Calculated properties

1. technetium carbide (Tc₇C) (space group R-3, #148): DFT-r2SCAN cell volume per atom 13.2 A^3/atom
2. sodium gold oxide (Na₄Au₂O) (space group I4/mmm, #139), (103) slab: DFT-r2SCAN surface energy per unit area 0.39 J/m^2
3. ScBiGe₂Te₆ (space group R3, #146): r2SCAN+rVV10 shear modulus G 16 GPa, modulus of elasticity in tension 39 GPa
4. BiRh3O6 (space group C2/m): DFT-r2SCAN theoretical density 7.74 g/cm^3, energy relative to the most stable decomposition products 92 meV per atom, cohesive energy 4.48 eV per atom
5. MgSnN2 (space group Pmc21): r2SCAN+rVV10 net magnetization 0.00 Bohr magnetons per atom
6. alpha-TeO2 (space group P41212): DFT-HSE06 calculated direct band gap 4.21 eV, theoretical density 5.75 g/cm^3, energy relative to the most stable decomposition products 17 meV per atom [observed: smallest direct gap 3.79 eV (alpha-TeO2 (paratellurite), powder, diffuse reflectance spectroscopy), density 6 g/cm³ (paratellurite, 293 K)]
7. bismuth orthosilicate (space group I-43d, #220): r2SCAN+rVV10 incompressibility 73 GPa
8. gallium aluminum antimonide (GaAlSb₂) (space group I-42d, #122): r2SCAN+rVV10 ΔEf -0.22 eV per atom
9. Zr-Ti-Pt compound Zr₃Ti₂Pt₃ (space group P6₃/mcm, #193): DFT-r2SCAN ΔEf -0.97 eV per atom
10. KGeNbO5 (space group P-1): r2SCAN+rVV10 net magnetization 0.00 Bohr magnetons per atom
11. zinc aluminum tin phosphide (ZnAl₂SnP₄) (space group I-42m, #121): DFT-r2SCAN net magnetization 0.00 Bohr magnetons per atom
12. WMoN (space group P4/nmm): DFT-r2SCAN net magnetization 0.00 Bohr magnetons per atom
13. ZnBe4Te5 (space group I-4m2), temperature: 300: DFT-r2SCAN c-axis lattice thermal conductivity at 300 K from the Boltzmann transport equation with r2SCAN 14.18 W/(m·K)
14. MgCu₇Ge₈O₂₄ (space group P2/m, #10): DFT-r2SCAN cell volume per atom 12.2 A^3/atom
15. CuPb₄Se₄Cl (space group P3m1, #156), wavelength: 248: HSE06 with independent particles linear absorption coefficient at a wavelength of 248 nm from HSE06 hybrid-functional bands 126.89 per μm, electronic contribution to the relative permittivity from HSE06 bands at the independent-particle level 11.80
16. copper fluoride (Cu₂F) (space group R-3m, #166): optB86b-vdW theoretical density 7.43 g/cm^3, energy relative to the most stable decomposition products 115 meV per atom, density of states at the Fermi level 0.16 per eV per atom
17. 2H β-gallium(II) selenide: r2SCAN with independent particles and HSE06's gap, at long wavelengths long-wavelength birefringence in the independent-particle approximation 0.015, long-wavelength refractive index (IPA) 2.73 [observed: GaSe (P-6m2): size of the birefringence 0.34; GaSe (phase not stated): refractive index 3 (at 514 nm, coarsely rounded value)]
18. potassium strontium silver antimonide (KSrAg₂Sb₂) (space group P-3m1, #164): DFT-r2SCAN net magnetization 0.00 Bohr magnetons per atom
19. MgBe3Se4 (space group P-43m), temperature: 300: Boltzmann equation in r2SCAN BTE-calculated mean phonon thermal conductivity κph at 300 K using the r²SCAN functional 28.86 W/(m·K), κ_lat along the lowest-conductivity axis (T = 300 K, r²SCAN) 28.9 W/(m·K), lattice thermal conductivity anisotropy ratio κ_max/κ_min at 300 K (BTE, r2SCAN) 1.00, average relative linewidth ⟨Γ/ω⟩ at 300 K from the r2SCAN phonon Boltzmann equation 0.67 %, wave-like tunneling fraction of the lattice thermal conductivity at 300 K from the Boltzmann transport equation with r2SCAN 0.70 %
20. Li8Cu3ZnGe4 (space group P-43m): r2SCAN+rVV10 net magnetization 0.00 Bohr magnetons per atom
21. Be4Ti5B8O26 (space group I-4): r2SCAN+U theoretical density 3.65 g/cm^3, energy relative to the most stable decomposition products 66 meV per atom
22. manganese(II) titanate (space group R3c, #161), (11-26) slab: r2SCAN+U surface energy per unit area 1.35 J/m^2
23. BiSbPo (space group P3m1, #156): r2SCAN+rVV10 shear modulus G 22 GPa, modulus of elasticity in tension 56 GPa
24. gallium telluride (Ga₄Te₅) (space group R32, #155): DFT-HSE06 calculated direct band gap 1.05 eV
25. AgCdGaTe3 (space group Cm): Boltzmann equation in r2SCAN+rVV10 relative coherence contribution to the lattice thermal conductivity at 300 K (dispersion-corrected r2SCAN) 4.00 %, lattice thermal conductivity anisotropy ratio κ_max/κ_min at 300 K (BTE, r2SCAN) 1.32, r2SCAN BTE phonon thermal conductivity κph in the direction of poorest heat conduction at 300 K 1.42 W/(m·K), mean phonon Γ/ω (r2SCAN+vdW, 300 K) 3.4 %, BTE-calculated mean phonon thermal conductivity κph at 300 K using the r²SCAN functional 1.60 W/(m·K)
26. WOF3 (space group P212121): r2SCAN+U phonon mean free path at 50% cumulative lattice thermal conductivity at 300 K (BTE, r2SCAN+U) 20.1 nm, four-phonon contribution to the total scattering rate of heat-carrying phonons at 300 K (BTE, r2SCAN+U) 12.7 %
27. distrontium nitride (space group R-3m, #166): optB86b-vdW, for its lowest face surface energy 0.43 J/m^2, electron work function 3.32 eV
28. barium dioxide (space group Pnnm, #58): DFT-r2SCAN frequency of the highest optical mode at q = 0 neglecting LO–TO splitting 939 cm⁻¹ [observed: BaO2 (I4/mmm): highest zone-centre phonon 843 cm⁻¹ (powder, Raman)]
29. zinc tin oxide (ZnSn₂O₅) (space group Cmcm, #63): DFT-HSE06 calculated direct band gap 3.04 eV, theoretical density 6.10 g/cm^3, energy relative to the most stable decomposition products 72 meV per atom
30. LiCuBe4 (space group F-43m): DFT-r2SCAN net magnetization 0.00 Bohr magnetons per atom
31. manganese tin nitride (MnSnN₂) (space group Pna2₁, #33): Meep, on r2SCAN with the gap of HSE06 wire-grid polarizer extinction ratio at 193 nm 36.5 dB, wire-grid polarizer transmittance at 193 nm 24 %
32. barium strontium silver telluride (Ba₃Sr₃Ag₄Te₁₄) (space group P-3, #147), (10-11) slab: r2SCAN+rVV10 surface energy per unit area 0.50 J/m^2